{"formula": "LiY2Cu2", "sg": "P4/mbm", "case": "at 8 GPa", "xc": "r2SCAN", "a [Å]": 7.354, "c-axis length [Å]": 3.520, "ρ_calc [g/cm^3]": 5.440, "average distance from each atom to its closest neighbor [Å]": 2.702, "minimum first-shell distance around Li [Å]": 2.923, "maximum first-shell Li–neighbour separation r_max [Å]": 3.520}
{"formula": "NOY8", "sg": "C2, no. 5", "case": "ε_biax = -1.5% in the (010) plane", "xc": "r2SCAN", "a [Å]": 11.54, "unit-cell parameter b [Å]": 5.442, "c-axis length [Å]": 10.38, "ρ_calc [g/cm^3]": 4.232, "average distance from each atom to its closest neighbor [Å]": 2.188, "minimum first-shell distance around N [Å]": 2.183}
{"formula": "lithium samarium palladium phosphide (LiSmPd2P2)", "sg": "P-3m1, no. 164", "case": "uniaxially strained by +2.4% along [1-100]", "xc": "PBEsol", "a [Å]": 4.161, "c-axis length [Å]": 6.567, "ρ_calc [g/cm^3]": 7.429, "average distance from each atom to its closest neighbor [Å]": 2.532, "minimum first-shell distance around Pd [Å]": 2.409, "maximum first-shell Pd–neighbour separation r_max [Å]": 2.608}
{"formula": "hexagonal Sb2Te", "sg": "P-3m1, no. 164", "xc": "r2SCAN+D3(BJ)", "a [Å]": 4.307, "c-axis length [Å]": 17.77, "ρ_calc [g/cm^3]": 6.476, "average distance from each atom to its closest neighbor [Å]": 2.981, "minimum first-shell distance around Te [Å]": 3.004, "maximum first-shell Te–neighbour separation r_max [Å]": 3.164, "experimental value": "a = 4.272, c = 17.633 Å"}
{"formula": "Mn4FeNi3", "sg": "Pmmm", "xc": "PBEsol", "a [Å]": 2.909, "unit-cell parameter b [Å]": 3.986, "c-axis length [Å]": 7.970, "ρ_calc [g/cm^3]": 8.117, "average distance from each atom to its closest neighbor [Å]": 2.453, "minimum first-shell distance around Ni [Å]": 2.464}
{"formula": "Ca-Ni-Cu compound Ca4NiCu3", "sg": "Pmm2, no. 25", "xc": "PBEsol", "a [Å]": 4.062, "unit-cell parameter b [Å]": 4.144, "c-axis length [Å]": 10.60, "ρ_calc [g/cm^3]": 3.811, "average distance from each atom to its closest neighbor [Å]": 2.678}
{"formula": "Au-Ag compound Au3Ag4", "sg": "Immm, no. 71", "case": "uniaxially strained by +0.75% along [100]", "xc": "r2SCAN", "a [Å]": 2.926, "unit-cell parameter b [Å]": 4.104, "c-axis length [Å]": 20.32, "ρ_calc [g/cm^3]": 13.92, "average distance from each atom to its closest neighbor [Å]": 2.897, "minimum first-shell distance around Ag [Å]": 2.890}
{"formula": "hafnium titanium silicide (HfTiSi4)", "sg": "F222, no. 22", "case": "ε_biax = -1.2% in the (001) plane", "xc": "r2SCAN", "a [Å]": 4.853, "unit-cell parameter b [Å]": 8.321, "c-axis length [Å]": 8.756, "ρ_calc [g/cm^3]": 6.362, "average distance from each atom to its closest neighbor [Å]": 2.581, "minimum first-shell distance around Si [Å]": 2.562}
{"formula": "Ga2AlAs3", "sg": "I-4m2", "case": "+2.4% biaxial strain in the (001) plane", "xc": "r2SCAN", "a [Å]": 4.109, "c-axis length [Å]": 16.62, "ρ_calc [g/cm^3]": 4.630, "average distance from each atom to its closest neighbor [Å]": 2.476, "minimum first-shell distance around Al [Å]": 2.473, "maximum first-shell Al–neighbour separation r_max [Å]": 2.473}
{"formula": "hafnium nickel silicide (Hf2NiSi2)", "sg": "C2/m, no. 12", "case": "ε_biax = +2.4% in the (001) plane", "xc": "r2SCAN", "a [Å]": 9.898, "unit-cell parameter b [Å]": 3.947, "c-axis length [Å]": 9.277, "ρ_calc [g/cm^3]": 9.877, "average distance from each atom to its closest neighbor [Å]": 2.467, "minimum first-shell distance around Ni [Å]": 2.296}
{"formula": "Sc3In3SnSe8", "sg": "R-3m", "case": "at 2 GPa", "xc": "r2SCAN", "a [Å]": 7.799, "c-axis length [Å]": 21.88, "ρ_calc [g/cm^3]": 5.317, "average distance from each atom to its closest neighbor [Å]": 2.783, "minimum first-shell distance around In [Å]": 3.095, "maximum first-shell In–neighbour separation r_max [Å]": 3.115}
{"formula": "copper gold aluminum selenide (CuAuAl2Se4)", "sg": "I-4, no. 82", "case": "under 4 GPa", "xc": "HSE06", "a [Å]": 5.654, "c-axis length [Å]": 10.93, "ρ_calc [g/cm^3]": 5.990, "average distance from each atom to its closest neighbor [Å]": 2.393, "minimum first-shell distance around Au [Å]": 2.559, "maximum first-shell Au–neighbour separation r_max [Å]": 2.559}
{"formula": "silver copper chloride (AgCuCl6)", "sg": "R-3, no. 148", "case": "under 4.5 GPa", "xc": "r2SCAN", "a [Å]": 5.812, "c-axis length [Å]": 16.24, "ρ_calc [g/cm^3]": 4.028, "average distance from each atom to its closest neighbor [Å]": 2.315, "minimum first-shell distance around Cl [Å]": 2.297, "maximum first-shell Cl–neighbour separation r_max [Å]": 2.436}
{"formula": "Pb3Se2SnTe2", "sg": "P4/mmm, no. 123", "case": "uniaxially strained by -0.75% along [110]", "xc": "r2SCAN", "a [Å]": 4.448, "c-axis length [Å]": 12.72, "ρ_calc [g/cm^3]": 7.614, "average distance from each atom to its closest neighbor [Å]": 3.128, "minimum first-shell distance around Te [Å]": 3.132, "maximum first-shell Te–neighbour separation r_max [Å]": 3.190}
{"formula": "Co7Ni2Cu", "sg": "P3m1", "case": "at 4 GPa", "xc": "PBEsol", "a [Å]": 2.442, "c-axis length [Å]": 19.89, "ρ_calc [g/cm^3]": 9.598, "average distance from each atom to its closest neighbor [Å]": 2.408, "minimum first-shell distance around Cu [Å]": 2.442, "maximum first-shell Cu–neighbour separation r_max [Å]": 2.512}
{"formula": "Zr-Pt-Ag compound ZrPt6Ag", "sg": "Cmmm, no. 65", "case": "atomic ordering with P4/mmm symmetry", "xc": "r2SCAN", "a [Å]": 5.655, "unit-cell parameter b [Å]": 5.670, "c-axis length [Å]": 7.977, "ρ_calc [g/cm^3]": 17.78, "average distance from each atom to its closest neighbor [Å]": 2.818}
{"formula": "TaMoCo4Al2", "sg": "P4/mmm", "case": "+1.5% biaxial strain in the (001) plane", "xc": "PBEsol", "a [Å]": 4.192, "c-axis length [Å]": 5.771, "ρ_calc [g/cm^3]": 9.280, "average distance from each atom to its closest neighbor [Å]": 2.539, "minimum first-shell distance around Mo [Å]": 2.533, "maximum first-shell Mo–neighbour separation r_max [Å]": 2.533}
{"formula": "MnPtS2", "sg": "R-3m", "case": "spins ferromagnetic", "xc": "PBEsol", "a [Å]": 3.084, "c-axis length [Å]": 21.70, "ρ_calc [g/cm^3]": 8.756, "average distance from each atom to its closest neighbor [Å]": 2.245}
{"formula": "indium gallium phosphide (In2Ga3P5)", "sg": "Cm, no. 8", "case": "uniaxially strained by -1.2% along [010]", "xc": "HSE06", "a [Å]": 13.20, "unit-cell parameter b [Å]": 3.926, "c-axis length [Å]": 9.794, "ρ_calc [g/cm^3]": 4.440, "average distance from each atom to its closest neighbor [Å]": 2.399, "minimum first-shell distance around P [Å]": 2.359}
{"formula": "cinnabar (HgS)", "sg": "P3221", "case": "-0.75% biaxial strain in the (11-20) plane", "xc": "HSE06+D3", "remark": "doubtful: two programs disagree under rev-vdW-DF2", "a [Å]": 4.259, "maximum first-shell Hg–neighbour separation r_max [Å]": 2.368, "experimental value": "unstrained HgS (α, cinnabar, P3121): a = 4.149, c = 9.495 Å"}
{"formula": "strontium indium tin oxide (SrIn2SnO6)", "sg": "R-3, no. 148", "xc": "r2SCAN", "a [Å]": 5.544, "c-axis length [Å]": 17.65, "ρ_calc [g/cm^3]": 5.642, "average distance from each atom to its closest neighbor [Å]": 2.149}
{"formula": "N", "sg": "P-1, no. 2", "xc": "rev-vdW-DF2", "remark": "doubtful", "a [Å]": 4.000, "unit-cell parameter b [Å]": 4.003}
{"formula": "Nb-Ir-Pt compound Nb4Ir3Pt", "sg": "P2/m, no. 10", "case": "under 2.5 GPa", "xc": "r2SCAN", "a [Å]": 4.839, "unit-cell parameter b [Å]": 2.836, "c-axis length [Å]": 9.370, "ρ_calc [g/cm^3]": 15.04, "average distance from each atom to its closest neighbor [Å]": 2.784, "minimum first-shell distance around Pt [Å]": 2.805}
{"formula": "Li14MnCuO9", "sg": "P3", "case": "+1% biaxial strain in the (0001) plane", "xc": "r2SCAN", "a [Å]": 5.805, "c-axis length [Å]": 7.877, "ρ_calc [g/cm^3]": 2.598, "average distance from each atom to its closest neighbor [Å]": 1.907, "minimum first-shell distance around Li [Å]": 1.869, "maximum first-shell Li–neighbour separation r_max [Å]": 2.523}
{"formula": "cadmium zinc sulfide (CdZn5S6)", "sg": "R3, no. 146", "xc": "HSE06", "a [Å]": 6.733, "c-axis length [Å]": 19.07, "ρ_calc [g/cm^3]": 4.202, "average distance from each atom to its closest neighbor [Å]": 2.363, "minimum first-shell distance around S [Å]": 2.336, "maximum first-shell S–neighbour separation r_max [Å]": 2.519}
{"formula": "Co-Pt-Ni compound Co4PtNi", "sg": "Pmm2, no. 25", "xc": "PBEsol", "a [Å]": 2.555, "unit-cell parameter b [Å]": 3.484, "c-axis length [Å]": 7.625, "ρ_calc [g/cm^3]": 11.97, "average distance from each atom to its closest neighbor [Å]": 2.420}
{"formula": "Al4Ga2N3P3", "sg": "Cm, no. 8", "case": "ε_biax = -2% in the (100) plane", "xc": "HSE06", "a [Å]": 18.39, "unit-cell parameter b [Å]": 3.417, "c-axis length [Å]": 5.581, "ρ_calc [g/cm^3]": 3.621, "average distance from each atom to its closest neighbor [Å]": 2.008, "minimum first-shell distance around Al [Å]": 1.866}
{"formula": "Ru-Co-Ir compound RuCoIr6", "sg": "P4/mmm, no. 123", "case": "under 2.5 GPa", "xc": "r2SCAN", "a [Å]": 3.793, "c-axis length [Å]": 7.588, "ρ_calc [g/cm^3]": 19.98, "average distance from each atom to its closest neighbor [Å]": 2.674, "minimum first-shell distance around Co [Å]": 2.671, "maximum first-shell Co–neighbour separation r_max [Å]": 2.682}
{"formula": "Pd-Au compound PdAu", "sg": "R-3m, no. 166", "case": "ε_biax = -3% in the (11-20) plane", "xc": "r2SCAN", "a [Å]": 2.824, "c-axis length [Å]": 13.39, "ρ_calc [g/cm^3]": 15.79, "average distance from each atom to its closest neighbor [Å]": 2.745, "minimum first-shell distance around Au [Å]": 2.745, "maximum first-shell Au–neighbour separation r_max [Å]": 2.981}
{"formula": "GeSb4Se7", "sg": "P-3m1", "case": "+1% uniaxial strain along [1-100]", "xc": "r2SCAN+rVV10", "a [Å]": 4.047, "c-axis length [Å]": 22.45, "ρ_calc [g/cm^3]": 5.839, "average distance from each atom to its closest neighbor [Å]": 2.812, "minimum first-shell distance around Se [Å]": 2.787, "maximum first-shell Se–neighbour separation r_max [Å]": 3.001}
{"formula": "SeSr4Te3", "sg": "Cmmm, no. 65", "case": "uniaxially strained by +2.4% along [100]", "xc": "HSE06", "a [Å]": 9.554, "unit-cell parameter b [Å]": 13.16, "c-axis length [Å]": 4.610, "ρ_calc [g/cm^3]": 4.654, "average distance from each atom to its closest neighbor [Å]": 3.264, "minimum first-shell distance around Te [Å]": 3.291}
{"formula": "Cr-Ni compound CrNi5", "sg": "Cmmm, no. 65", "xc": "PBEsol", "a [Å]": 3.469, "unit-cell parameter b [Å]": 10.39, "c-axis length [Å]": 3.483, "ρ_calc [g/cm^3]": 9.134, "average distance from each atom to its closest neighbor [Å]": 2.434}